2H-SnS2 (-3.6% uniaxial strain parallel to [1-100]) was studied in PBE+D3(BJ), where its static dielectric constant κ equals 15.0. As measured, unstrained SnS2 (P-3m1) has a static permittivity of 17.8 (in the basal plane, infrared reflectivity).
AlBP2 in No. 156 was studied in PBEsol, where its mass per unit volume equals 2.623 g/cc, its ⟨d_NN⟩ equals 2.080 Å, its unit-cell edge length a equals 3.488 Å, its cell parameter along the c axis equals 5.993 Å and its average nearest-neighbor distance at the 4-coordinate Al site equals 2.290 Å.
HfWSiPd in Pmmm (at 5 GPa) was studied in PBE, where its V/N equals 15.7 Å^3/atom.
AlInCu2Se4 in No. 164 was studied in PBE, where its direction-averaged hole mass m_h (harmonic mean) equals 0.615 m0, its shear modulus (VRH average) equals 12.97 GPa, its Young's modulus (Voigt–Reuss–Hill average) equals 35.92 GPa, its C11 equals 64.34 GPa and its C12 equals 28.08 GPa.
Within PET-OMat-S (machine-learned potential), Ta3VO10 in Pm is found to have a V/N of 13.7 Å^3/atom.
AlGa3As4 in No. 8 (under biaxial strain of -4.5% in the (010) plane) was studied in HSE06@PBE, where its theoretical direct band gap equals 1.006 eV. Experiment gives Ga0.75Al0.25As (alloy, F-43m) a band gap of 1.81 eV (film, 300 K, direct, reflectivity).
SnMgO2 in No. 99 was studied in MACE-MPA-0+D3(BJ) (machine-learned potential), where its formation energy per atom equals -1.93 eV per atom.
Within PBE, HfGeSiO6 in No. 3 is found to have a formation energy per atom of -2.47 eV per atom.
Within PBE, Al4PAs3 in No. 38 is found to have a mass per unit volume of 3.304 g/cc, a ⟨d_NN⟩ of 2.436 Å, a unit-cell edge length a of 4.014 Å, a b of 8.027 Å, a cell parameter along the c axis of 11.35 Å and an average nearest-neighbor distance at the 4-coordinate Al site of 2.458 Å.
SnCuO3 in No. 12 was studied in MACE-MPA-0 (machine-learned potential), where its V/N equals 13.4 Å^3/atom.
Within PW91, LuLaO3 in No. 156 ((0001) biaxial strain, ε_∥ = +1.5%, ε_⊥ = 0) is found to have an E_strain of 6.472 meV/atom and an average in-plane normal stress (+ tensile, − compressive) of 4.819 GPa.
Within PBE+D3, GaInSe2 in No. 187 is found to have a formation energy per atom of -0.57 eV per atom.
SnGe4Se5 in Cm (-2% biaxial strain in the (001) plane) was studied in PBEsol, where its V/N equals 22.4 Å^3/atom.
Within r2SCAN, face-centered cubic Co (+1.5% uniaxial strain parallel to [111]) is found to have a density of states within about 0.2 eV of the Fermi energy of 0.652 states/eV per atom, a Fermi-surface average of v_F of 5.498 10⁵ m/s, a spin polarization P close to the Fermi level of -61.85 % and a maximum spin magnetic moment on a single atom of 2.020 Bohr magnetons. Experiment gives Co (cubic close-packed (fcc), nanocrystalline, Fm-3m) an ordered moment of 1.8 μB (film, 21.6 nm, for Co, 300 K, SQUID magnetometry).
Within r2SCAN, Sr2RuNbO6 in I4/m is found to have a net spin moment of 0.10 Bohr magnetons per atom.
Within PW91, WFe7 in No. 229 (shear strain of +1.5% between the [110] and [001] directions) is found to have a net spin moment of 1.74 Bohr magnetons per atom.